Computed values

crystal & space group & system & functional & remark & result & experiment \\
\hline
Cd$_{2}$Mg$_{2}$S$_{3}$Se & Cm & - & SevenNet-l3i5 (machine-learned potential) & - & volume per atom 26 Å³/atom & - \\
ordered In$_{2}$S$_{1.5}$Te$_{1.5}$ & C2/m & under biaxial strain of +2% in the (100) plane & r2SCAN+rVV10 & - & strain-induced change in total energy 6.477 meV/atom; average in-plane stress (tensile positive) 1.854 GPa & - \\
zinc-blende beryllium monosulfide & F$\bar{4}$3m & - & DFT-PBE & - & volume per atom 14 Å³/atom & - \\
face-centered cubic copper & - & - & GFN1-xTB (tight binding) & - & volume per atom 14 Å³/atom & volume = 11.60 Å³/atom (diffraction) \\
A15 trichromium silicide & - & [110], [001] shear strain component = +6.75% & DFT-PBEsol & - & mean nearest-neighbor separation 2.287 Å; shortest Si–neighbor distance in the first coordination shell 2.453 Å; longest Si–neighbour distance in the first coordination sphere 2.539 Å & - \\
Sn$_{4}$Ge$_{4}$Te$_{9}$S$_{3}$ & P1 & - & DFT-HSE06 & - & calculated electronic band gap 0.8 eV & - \\
Pt$_{6}$BiSb & I4mm & - & PET-OMAD-S (machine-learned potential) & - & Hill shear modulus 42.62 GPa; Hill Young's modulus E$_{H}$ 117.9 GPa; elastic constant C$_{11}$ 231.7 GPa; elastic constant C$_{12}$ 177.5 GPa; elastic constant C$_{13}$ 131.6 GPa; elastic constant C$_{33}$ 192.3 GPa & - \\
Ni$_{2}$Cu$_{3}$ & I4/mmm & +1% uniaxial deformation along [110] & DFT-PBEsol & doubtful & electronic DOS in a window of about ±0.2 eV centered on the Fermi energy 0.800 states/eV per atom & - \\
Pb$_{2}$HfZrO$_{6}$ & R3m & +1% uniaxial deformation along [11$\bar{2}$0] & HSE06@PBE & - & calculated minimum direct energy gap 4.025 eV & - \\
Al$_{6}$Se$_{7}$ & P2$_{1}$/m & - & DFT-PBEsol & - & cell length a 8.732 Å; length of lattice vector b 3.773 Å; cell parameter along the c axis 16.54 Å; crystal density 4.427 g/cc; mean nearest-neighbor separation 2.531 Å; conventional unit-cell parameter β 100.4 degrees & - \\
cubic BaTiO3 & Pm-3m & +1.5% shear strain between [001] and [110] & PET-OMat-S (machine-learned potential) & - & strain-induced change in total energy 1.115 meV/atom; σ$_{shear}$ 1.793 GPa & - \\
LiCuH$_{2}$ & I$\bar{4}$2d & - & DFT (LDA) & doubtful: it includes the strain energy of another functional's geometry & formation energy -0.3 eV atom⁻¹ & - \\
InGaAl2O6 & Cm & -1.5% biaxial strain in the (010) plane & DFT (LDA) & - & effective mass of electrons 0.31 m₀ & - \\
barium monogermanide (BaGe) & Cmcm & -1% uniaxial deformation along [100] & DFT-PBE & - & volume per atom 34 Å³/atom & unstrained BaGe (Cmcm): volume = 32.45 Å³/atom (diffraction) \\
ordered HgS$_{0.5}$Te$_{0.5}$ & R3m & +1.5% strain along the [11$\bar{2}$0] axis, no transverse cell relaxation & optB88-vdW & - & electronic DOS in a window of about ±0.2 eV centered on the Fermi energy 0.088 states/eV per atom; strain-induced change in total energy 1.261 meV/atom; σ$_{uniaxial}$ (tensile > 0) 0.841 GPa & - \\
RbTlF4 & P4/mbm & - & DFT-PBE & - & wavenumber of the lowest-lying optical phonon at the Brillouin zone centre (negative if imaginary) -84.31 cm^-1; direction-averaged optical dielectric constant 2.451; zero-frequency electronic refractive index (directional average) 1.566 & - \\
hydrogen bromide (HBr) & I4mm & - & MACE-MPA-0+D3(BJ) (machine-learned potential) & - & volume per atom 25 Å³/atom & HBr (Cmc21): volume = 23.36 Å³/atom (diffraction) \\
zinc(II) sulfate (ZnSO$_{4}$) & F$\bar{4}$3m & - & MACE-MPA-0+D3(BJ) (machine-learned potential) & - & formation energy -1.5 eV atom⁻¹ & ZnSO4 (orthorhombic, Pnma): formation enthalpy = -1.69 eV/atom \\
Cd$_{5}$HgS$_{5}$Se & P3m1 & P = 0.5 GPa & DFT-PBE & - & volume per atom 27 Å³/atom & - \\
Li$_{4}$NbCu$_{3}$O$_{8}$ & C2/m & +4.5% biaxial (001) strain at constant perpendicular cell length & DFT-PBEsol & doubtful & electronic DOS in a window of about ±0.4 eV centered on the Fermi energy 0.314 states/eV per atom; largest single-site spin moment (m$_{max}$) 0.723 μ_B; strain-induced change in total energy 27.85 meV/atom & - \\
Si$_{3}$Ge$_{2}$Sn & Imm2 & - & GFN1-xTB (tight binding) & - & volume per atom 24 Å³/atom & - \\
WMoS$_{2}$Se$_{2}$ & P$\bar{6}$m2 & under biaxial strain of -1% in the (0001) plane & GFN1-xTB (tight binding) & - & volume per atom 18 Å³/atom & - \\
CaCd2 & I4/mmm & - & DFT-PBE & - & wavenumber of the lowest-lying optical phonon at the Brillouin zone centre (negative if imaginary) 88.62 cm^-1 & - \\
In$_{4}$GaP$_{2}$As$_{3}$ & Imm2 & - & r2SCAN+rVV10 & - & volume per atom 26 Å³/atom & - \\
Cs$_{2}$SnCl$_{3}$I$_{3}$ & R3m & - & DFT-PBE & - & formation energy -1.5 eV atom⁻¹ & - \\
IrAgCuIn & Pmmm & - & SevenNet-0 (machine-learned potential) & - & formation energy 0.1 eV atom⁻¹ & - \\
La$_{3}$Cr$_{5}$PbO$_{14}$ & P321 & - & PBE+U & - & volume per atom 14 Å³/atom & - \\
FeCo$_{2}$Pd & P4mm & under biaxial strain of +2.4% in the (110) plane & EAM (force field) & - & volume per atom 12 Å³/atom & - \\
half-Heusler yttrium platinum antimonide & - & - & DFT-r2SCAN & - & Hill-averaged Poisson ratio 0.290; longitudinal sound velocity v$_{l}$ (polycrystalline) 4.347 km/s; transverse wave speed c$_{T}$ in a polycrystalline solid 2.365 km/s; Debye temperature derived from elastic moduli 273.1 K & longitudinal speed of sound = 4.409 km/s (polycrystal, 92.4% dense, ultrasonic pulse echo), transverse speed of sound = 2.512 km/s (polycrystal, 92.4% dense, ultrasonic pulse echo), Debye temperature = 283 K (polycrystal, 92.4% dense, from elastic constants, from ultrasonic pulse-echo speeds of sound) \\
Ta$_{2}$NbSbO$_{10}$ & Pm & +1% uniaxial deformation along [100] & DFT-PBE & - & longest Ta–neighbour distance in the first coordination sphere 2.251 Å; mean transverse normal strain -0.139 % & - \\
CoCu & P$\bar{6}$m2 & under biaxial strain of -1.6% in the (10$\bar{1}$0) plane & vdW-DF & - & electronic DOS in a window of about ±0.2 eV centered on the Fermi energy 1.013 states/eV per atom; average Fermi velocity 3.156 10⁵ m/s; DOS spin polarization near E$_{F}$ -67.19 %; largest single-site spin moment (m$_{max}$) 1.562 μ_B & - \\
LuAlS$_{3}$ & C2/m & - & RPBE & doubtful & effective mass of electrons 0.58 m₀ & - \\